1. F6Fe3LiO2 (space group P-421m): r2SCAN+U calculated band gap 0.98 eV
2. rutile FeF2 (space group P42/mnm), transition: Néel: r2SCAN+U fit to orders Curie-Weiss temperature by the fit to orders -73 K, magnon bandwidth by the fit to orders 11 meV, magnon speed by the fit to orders 3.3 km/s [measured: Curie-Weiss temperature = -117 K (rutile, Curie-Weiss fit above about 100 K), highest magnon energy = 9.79 meV (by inelastic neutron scattering)]
3. Y2CoCrO6 (space group P21/c): r²SCAN largest atomic moment 2.34 μB, magnetisation 0.33 T, lead of parallel spins over the best other order 27 meV per magnetic atom
4. NiAs-type ScTe (space group P63/mmc): r²SCAN energy of formation -1.34 eV per atom